formula; symmetry; method; remark; highest zone-center phonon [cm⁻¹]; experiment
orthorhombic InMgS4Sc; Imma; r2SCAN meta-GGA; without LO-TO splitting; 378; -
BeP2; P41212; r2SCAN meta-GGA; without LO-TO splitting; 627; -
monoclinic AuO8P2Sb; C2/m; r2SCAN meta-GGA; "has imaginary modes; without LO-TO splitting"; 1282; -
hexagonal F2OSeSm2; P6_3/m; r2SCAN meta-GGA; without LO-TO splitting; 532; -
cubic AgAlCr4S8; F-43m; r2SCAN meta-GGA; without LO-TO splitting; 403; -
triclinic B2CaO8Si2; P-1; r2SCAN meta-GGA; without LO-TO splitting; 1220; B2CaO8Si2 (Pnma): highest zone-centre phonon 1175 cm⁻¹ (Raman)
cubic tungsten(VI) oxide; Pm-3m; r2SCAN meta-GGA; "has imaginary modes; without LO-TO splitting"; 575; -
rhombohedral BaBi2O4; R-3m; r²SCAN+rVV10; without LO-TO splitting; 689; -
cubic CoNi7; Fm-3m; r2SCAN meta-GGA; without LO-TO splitting; 305; -
monoclinic calcium amide; P2_1/c; r2SCAN meta-GGA; without LO-TO splitting; 3489; -
tetragonal AlCuS4Zn2; I-42m; r2SCAN meta-GGA; without LO-TO splitting; 435; -
monoclinic ytterbium tantalate; P2/c; r2SCAN meta-GGA; without LO-TO splitting; 811; -
CaFe2O4-type CaCo2O4; -; r²SCAN+U; without LO-TO splitting; 686; -
triclinic ordered Hf0.25Ti0.75O2; P-1; r2SCAN meta-GGA; without LO-TO splitting; 816; -
tetragonal PbSnTe2; P4/mmm; r²SCAN+rVV10; "has imaginary modes; without LO-TO splitting"; 83; Pb0.5Sn0.5Te (alloy, cubic rocksalt, Fm-3m): highest zone-centre phonon 29.04 cm⁻¹ (5 K, inelastic neutron scattering)
monoclinic K2LiMnO4; C2/m; r²SCAN+U; without LO-TO splitting; 841; -